Simulation summary

## InKSbH (R3m, No. 160)
hybrid DFT (HSE06) results
mean atomic volume: 29 Å³ per atom

## Nb4Si4BiSb3 (I4mm, No. 107)
DFT (PBEsol) results
mean atomic volume: 18 Å³ per atom

## CdPbOCl2 (P2_1/c, No. 14)
DFT (r2SCAN) results
mean atomic volume: 23 Å³ per atom

## Fe4Co3Mn (Pmmm)
MACE-MPA-0 (machine-learned potential) results
mean atomic volume: 12 Å³ per atom

## PbGeTe6 (P4/mmm, No. 123)
DFT (PBEsol) results
mean atomic volume: 31 Å³ per atom

## Hf-Mo-Pd compound Hf4MoPd3 (P4/mmm, No. 123)
PET-OMAD-S (machine-learned potential) results
mean atomic volume: 18 Å³ per atom

## ZrTa5Ir2 (P-4m2)
PET-OMat-S (machine-learned potential) results
mean atomic volume: 18 Å³ per atom

## Ba3NiRu2Ir3Sb4As2 (C2)
DFT (r2SCAN) results
mean atomic volume: 24 Å³ per atom

## InAgP2Se6 (P-31c, No. 163)
rVV10 results
mean atomic volume: 25 Å³ per atom
measured: volume = 24.26 Å³/atom (diffraction)

## CaPbSn2Te4 (calcium lead tin telluride) (Imma, No. 74)
DFT (PBEsol) results
mean atomic volume: 32 Å³ per atom

## Y-Pd-Zn compound YPdZn (P-62m, No. 189)
PET-MAD-S 1.6 (machine-learned potential) results
mean atomic volume: 19 Å³ per atom

## ZrSi2 (P21/m)
mBEEF results
mean atomic volume: 16 Å³ per atom
measured: ZrSi2 (Cmcm): volume = 16.71 Å³/atom (diffraction)